## Ga2AlN2P in P3m1, #156
PBEsol results
a: 3.358 angstrom
unit-cell edge length c: 16.79 angstrom

## ditantalum silicide (Ta2Si) in I4/mcm, #140, (101) surface, 9.7 Å film
PBEsol results
mean nearest-neighbor separation: 2.568 angstrom
film thickness (nucleus to nucleus): 8.178 angstrom
shortest interatomic distance: 2.515 angstrom

## Sr2N in R-3m
PET-OMAD-S (machine-learned potential) results
V/N: 30.5 Å^3/atom

## IrWO5 in Amm2, neutral W vacancy, 28-atom cell, from the pure elements
LDA results
remark: doubtful: it includes the strain energy of another functional's geometry
formation energy: 10.00 eV

## HfZr in P-6m2, (11-20) surface, 4.8 Å film
PBEsol results
vacuum work function: 3.36 eV

## niobium disulphide (NbS2) in P4_2/mnm, #136, (101) surface, 8.7 Å film
PBEsol results
remark: doubtful
density of electronic states g(E) within roughly 0.2 eV on either side of the Fermi level: 0.368 states/eV per atom

## molybdenum (Mo)
LDA results
a: 3.110 angstrom
expt.: a = 3.146 Å (X-ray powder camera)

## CoAl2 in P-3m1, #164
PET-OMat-S (machine-learned potential) results
V/N: 13.6 Å^3/atom

## Rb2Cu2Cl3Br3 in Cm, #8
PBEsol results
ΔHf: -1.07 eV atom⁻¹

## GaAl2NAs2 in Imm2, #44
PET-OMAD-S (machine-learned potential) results
bulk elastic modulus: 86 GPa

## TiSnS3Se in P3m1, #156, As atom occupying a Se lattice site, 1 in 4
PBE+D3(BJ) results
a: 3.567 angstrom
unit-cell edge length c: 11.31 angstrom
average nearest-neighbor distance at the 3-coordinate dopant site: 2.594 angstrom
per-atom volume change ΔV/V0: -1.355 %

## HfSiC2 in R3m, #160
PBEsol results
remark: doubtful: the k-points may have missed a band edge, or a crossing of bands
theoretical largest Eg near the Fermi energy: 1.254 eV
theoretical HOMO-LUMO gap: 1.254 eV

## BaSrSnTiO6 in Pmmm
rigid-ion Morse (force field) results
V/N: 13.1 Å^3/atom

## PdNiSi2 in Pmn21, (100) surface, 6.8 Å film
PBEsol results
vacuum work function: 4.72 eV

## orthorhombic copper(II) telluride, two-dimensional crystal, 2 layers
optB86b-vdW results
vacuum work function: 4.70 eV

## TiNb3Al2C2 in P3m1, #156
PBE results
a: 3.095 angstrom
unit-cell edge length c: 13.94 angstrom

## VSn2S6 in C2/m, sheet, 1 layer
r2SCAN+rVV10 results
net spin moment: 0.11 μB/atom

## FeCoB in Pbcm, #57
PBE results
net spin moment: 1.00 μB/atom

## gallium antimonide (GaSb), (110) surface, 17.1 Å film
r²SCAN results
EA: 3.98 eV
expt.: electron affinity = 4.06 eV (single crystal, (110) face, photoelectric threshold minus gap)

## RuCuAl2 in Cmme, #67
PBEsol results
a: 5.060 angstrom
b-axis length: 8.126 angstrom
unit-cell edge length c: 5.109 angstrom

## Sc5Al3N8 in C2/m
r²SCAN results
a: 10.63 angstrom
b-axis length: 6.167 angstrom
unit-cell edge length c: 5.331 angstrom

## (010)-oriented ZrPtSi2 surface in Pmn2_1, #31, 11.5 Å film
PBE results
vacuum work function: 3.72 eV

## (010)-oriented CaBi2 surface in Cmcm, #63, 8.4 Å film
PET-OMAD-S (machine-learned potential) results
surface energy γ: 0.57 J/m2

## (11-20)-oriented MgCdS2 surface in P3m1, #156, 4.1 Å film
HSE06@PBE results
theoretical band gap: 3.91 eV

## Ti2SiGe in Pmmm, #47, neutral Ge vacancy, 32-atom cell
PBE results
density of electronic states g(E) within roughly 0.4 eV on either side of the Fermi level: 0.751 states/eV per atom

## boron nitride (BN), Si atom occupying a B lattice site in a sheet, 25% Si
revPBE+D3(BJ) results
net μ_spin per cell: 1 Bohr magnetons
maximum atom-resolved spin moment: 0.099 Bohr magnetons

## (100)-oriented SnSiO4 surface in P-42_1m, #113, 4.5 Å film
PBE results
ionization potential: 7.91 eV

## Al2Ga2PAs2Sb in P2, #3
GFN1-xTB (tight binding) results
bulk elastic modulus: 64 GPa

## W2SSe2Te in P3m1, #156
HSE06@PBE results
theoretical largest Eg near the Fermi energy: 1.001 eV
theoretical HOMO-LUMO gap: 1.001 eV

## Mg3ZnO4 in P2/m, #10, Al atom occupying a Zn lattice site, 1 in 4
PBE results
substitutional energy: -1.22 eV

## TaNbW2Se8 in P-6m2, #187, neutral Se vacancy (site 4 of 4), 36-atom cell
PBE+D3(BJ) results
mean radial displacement of the defect's first coordination shell (positive outward): 0.058 angstrom
largest displacement of a host atom: 0.058 angstrom

## Pt3NiAl6 in P3m1, Cu substituting for Pt (site 2 of 3), 1 in 9
PBEsol results
a: 4.156 angstrom
unit-cell edge length c: 10.18 angstrom
average nearest-neighbor distance at the 11-coordinate dopant site: 2.663 angstrom
per-atom volume change ΔV/V0: -0.554 %